alpha-anhydrous cadmium sulfate [Pmn2₁], (001) biaxial strain, ε = +3% by PBE0@PBE => calculated minimum direct band gap 5.603 eV
trigonal ScInAl₂O₆ [P3̄m1], under 6 GPa by DFT-LDA => calculated minimum direct band gap 3.296 eV
trigonal HfSSe [P3m1], +3.6% shear deformation between [112̄0] and [11̄00] by HSE06 hybrid DFT => calculated minimum direct band gap 1.494 eV
Hf2TiSiO8 [I-4m2], +3.6% shear strain between [110] and [001] by HSE06 hybrid DFT => calculated minimum direct band gap 5.538 eV
cubic boron monophosphide [F4̄3m], keeping the BAs lattice by PBE0 => calculated minimum direct band gap 4.845 eV [expt.: BP (F-43m): smallest direct gap = 4.25 eV (film, photo- and electroreflectance)]
tetragonal HfZr₂SnO₈ [I4̄] by HSE06@PBE => calculated minimum direct band gap 5.646 eV
zinc-blende Si₀.₅Sn₀.₅ by MS2 => calculated minimum direct band gap 1.332 eV
tetragonal NaLaZr₂O₆ [I4̄2m] by RPBE => calculated minimum direct band gap 3.774 eV